Simulation summary

With DFT-HSE06, we obtain for Ag2 Al2 S1 Te3 (C2) a calculated bandgap of 2.1 eV.
With DFT-r2SCAN, we obtain for TmIr2 (Fd-3m) a cell volume per atom of 17 Å3/atom. Measurements on TmIr2 (Fd-3m) find a volume of 17.42 Å³/atom (diffraction).
With DFT-r2SCAN, we obtain for γ2-Mn$_{5}$Al$_{8}$ a cell volume per atom of 14 Å3/atom.
Calculations on the (001) face of Co4 Ni1 Zr5 (P4/mmm) with DFT-r2SCAN (remark: on the Zr side of (001), nearest to Zr) yield a kinetic barrier to dissociation of surface-bound H$_{2}$O with the r2SCAN meta-GGA of 0.20 eV and a r2SCAN saddle-point energy for H$_{2}$O dissociation of -0.661 eV.
Calculations on Al2 Au2 Nd1 (P4/nmm) with DFT-r2SCAN yield a cell volume per atom of 20 Å3/atom.
With DFT-r2SCAN, we obtain for Sc2GeTe4 (R-3m) a heat of formation of -1.0 eV atom⁻¹.
Calculations on the (013) face of Co2 Zn1 Zr2 (Immm) with DFT-r2SCAN yield a workfunction of 3.8 eV.
With r²SCAN+U, we obtain for Sr2CoMoO6 (C2/m) a largest atomic magnetic moment of 2.61 μ_B, a μ$_{0M}$ of 0.00 T and an energy advantage of parallel spin alignment over the best alternative arrangement of -12 meV per magnetic atom.
With r²SCAN+rVV10, we obtain for germanium(IV) sulfide (C2/c) a D$_{calc}$ of 3.24 g cm⁻³, a decomposition energy (negative if stable) of 44 meV/atom and a cohesion energy of 3.74 eV atom⁻¹. Experimentally, GeS2 (phase not stated) has a density of 2.94 g/cm³ (287 K) and a cohesive energy of 3.63 eV per atom (heats of formation).
Calculations on Al2IrO6 (P321) with DFT-r2SCAN yield a heat of formation of -2.1 eV atom⁻¹.
With DFT-r2SCAN, we obtain for the (112) face of Ga12 Hf1 Y3 (P4/mmm) a surface formation energy of 1.0 J m⁻².
With r²SCAN+rVV10, we obtain for TlNiF6 (R-3) a bulk modulus of 44 GPa.
Calculations on the (211) face of denningite-type CuMnTe$_{4}$O$_{10}$ with r²SCAN+U yield a surface formation energy of 0.6 J m⁻².
Calculations on B1 Li1 Mg1 N2 (I$\bar{4}$m2) with DFT-r2SCAN yield a bulk modulus of 87 GPa.
With rev-vdW-DF2, we obtain for Br32 Ga8 Ge3 Zr1 (C2/m) a cell volume per atom of 32 Å3/atom.
With DFT-HSE06, we obtain for Ca7 Ge16 O40 Zn1 (P1) a cell volume per atom of 11 Å3/atom.
Calculations on Na2 O2 Pd1 (Immm) with DFT-HSE06 yield a calculated smallest direct gap of 3.77 eV.
Calculations on Ba2 Cl6 Mg1 (P2$_{1}$/c) with G₀W₀@r²SCAN, before the exciton yield a calculated G₀W₀ quasiparticle gap (excitonic effects neglected) of 8.54 eV.
With DFT-r2SCAN, we obtain for N4 Sc3 Ta1 (R$\bar{3}$m) a calculated bandgap of 0.0 eV.
Calculations on Cu3 Nb2 O8 (P$\bar{1}$) with DFT-r2SCAN yield a bulk modulus of 118 GPa.
With DFT-HSE06, we obtain for As1 Na2 S3 (C2/m) a calculated smallest direct gap of 3.26 eV and a calculated band gap with SOC of 3.07 eV.
Calculations on Mn3 Ni1 O8 (R$\bar{3}$m) with r²SCAN+U+rVV10 (remark: the magnetic order is undecided) yield a net magnetic moment μ of 0.8 μ_B/atom.
Calculations on Sc4 Sn1 Te3 (I4/mmm) with r²SCAN+rVV10 yield a heat of formation of -1.2 eV atom⁻¹.
Calculations on Ni8MnRh15O32 (P1) with DFT-HSE06 yield a heat of formation of -1.1 eV atom⁻¹.